Computed values

SevenNet-0+D3(BJ) (machine-learned potential) run on CdInAlO4 (R3m), (11-20) surface, 8.4 Å film finished: surface energy γ = 1.0 J/m²
GGA-PBEsol run on SrNiO2 (Cmcm), (001) surface, 5.6 Å film finished: surface energy γ = 1.1 J/m²
PET-OMat-S+D3(BJ) (machine-learned potential) run on Hf3ZrSe8 (P-3m1) finished: average volume per atom = 24 Å³/atom
r²SCAN run on rhombohedral ordered In0.5Ga0.5Te(11-20) surface (R-3m, #166), 6.4 Å thick film finished: density of states within about 0.2 eV of the Fermi energy = 0.245 states/eV per atom
GGA-PBE run on alpha-PbO2-type GeO2(010) surface (Pbcn, #60), 5.4 Å thick film finished: computed E_g = 1.5 eV [expt.: bulk GeO2 (rutile, P42/mnm): band gap = 4.68 eV (10 K, optical absorption)]
r²SCAN run on monoclinic In6As5Sb (Pm, #6), neutral In vacancy (site 5 of 6), periodic cell with 24 atoms finished: computed energy gap between occupied and unoccupied states = 0.000 eV
revPBE run on orthorhombic TaVO5(100) surface (Pmn21, #31), 3.8 Å thick film (remark: doubtful: it includes the strain energy of another functional's geometry) finished: surface energy γ = 0.4 J/m²
GGA-PBE run on α-LiErO2(001) surface, 7.8 Å thick film finished: total magnetic moment per atom = 0.8 μB per atom
PET-OMat-S (machine-learned potential) run on hexagonal LuOs2 (P63/mmc, #194) finished: average volume per atom = 18 Å³/atom
TPSS run on trigonal ScGaS3 (P3m1, #156), 2D sheet, layer count 2 (remark: doubtful) finished: work function Φ = 3.6 eV
GFN1-xTB (tight binding) run on trigonal Ga3Al3As5Sb (P3m1, #156) finished: isotropic shear modulus μ (Hill approximation) = 23.98 GPa, isotropic Young's modulus in the Voigt–Reuss–Hill (VRH) scheme = 63.63 GPa, C11 = 94.04 GPa, C12 = 51.60 GPa, C13 = 33.73 GPa, C33 = 126.1 GPa
PBE+D3(BJ) run on WMoTe4 (Pmn21), sheet, 1 layer finished: formation energy = 0.0 eV per atom
r²SCAN run on orthorhombic W5Mo (Cmmm, #65), substitutional Ta on the W site (site 2 of 3), 20% Ta doping finished: density of states within about 0.4 eV of the Fermi energy = 0.422 states/eV per atom
SevenNet-0+D3(BJ) (machine-learned potential) run on orthorhombic Ta2O5(010) surface (Cmmm, #65), 13.1 Å thick film finished: surface energy γ = 0.8 J/m²
GGA-PBEsol run on rhombohedral ordered Sn0.5Si0.5C (R3m, #160) finished: computed E_g = 0.9 eV
r²SCAN run on NbW (Cmmm), (010) surface, 4.5 Å film finished: work function Φ = 4.6 eV
MACE-MPA-0 (machine-learned potential) run on rhombohedral ordered AlP0.5As0.5(11-20) surface (R3m, #160), 9.9 Å thick film finished: surface energy γ = 0.7 J/m²
GGA-PBEsol run on orthorhombic Pb3S2Se (Immm, #71) (remark: doubtful: the gap is so narrow that the bands may be inverted) finished: hole effective mass m_h* harmonically averaged over directions = 0.092 mₑ
PBE+D3(BJ) run on Sc2Bi2As3I3 (C2/m), sheet, 1 layer finished: work function Φ = 5.0 eV
rev-vdW-DF2 run on α-GeSe (Pnma), sheet, 1 layer finished: IP = 4.7 eV [expt.: GeSe (orthorhombic (GeS-type, Pnma)): ionisation energy = 5.47 eV (photoemission)]
GGA-PBE run on monoclinic Sn2Ge3SiN8 (C2, #5), neutral Ge vacancy (site 1 of 2), periodic cell with 28 atoms finished: total magnetic moment per cell = 4.001 μB
GGA-PBEsol run on orthorhombic MgZn2Te3 (Imm2, #44), substitutional Bi on the Zn site, 1 out of 10 finished: substitution energy E_sub = 2.1 eV
optB88-vdW run on tetragonal IrPd2NiGe2 (P-4m2, #115) finished: computed E_g = 0.0 eV
GGA-PBEsol run on monoclinic ordered Mg0.5Zn0.5O (Cm, #8) finished: computed smallest direct gap = 1.899 eV [expt.: Mg0.5Zn0.5O (alloy, P63mc): band gap = 4.5 eV (film)]
EAM (force field) run on monoclinic Pt2Ni3 (C2/m, #12) finished: average volume per atom = 12 Å³/atom
GGA-PBE run on monoclinic Te2As2S (C2/m, #12) finished: average volume per atom = 29 Å³/atom
r²SCAN+rVV10 run on TiSnS4 (P2/m), Ga substituting for Sn, 1 in 4 finished: density of states within about 0.4 eV of the Fermi energy = 0.194 states/eV per atom
GGA-PBEsol run on orthorhombic TiVGe4(110) surface (F222, #22), 6.4 Å thick film finished: surface energy γ = 1.5 J/m²
rev-vdW-DF2 run on HfCoSi (F-43m), (110) surface, 10.2 Å film finished: density of states within about 0.2 eV of the Fermi energy = 0.899 states/eV per atom, largest local spin magnetic moment μ_spin = 0.000 μB
BLYP run on monoclinic ordered NaCl0.6Br0.4(100) surface (C2/m, #12), 9.1 Å thick film (remark: doubtful: it includes the strain energy of another functional's geometry) finished: surface energy γ = 0.2 J/m²
LDA run on PtSn4 (Ccce), (110) surface, 8.3 Å film finished: work function Φ = 4.4 eV [expt.: PtSn4 (orthorhombic PtSn4, Ccce): work function = 4.7 eV (film, (010) face, photoemission secondary electron cut-off)]
GGA-PBE run on Ag (Fm-3m), (001) surface, 12.2 Å film finished: density of states within about 0.2 eV of the Fermi energy = 0.249 states/eV per atom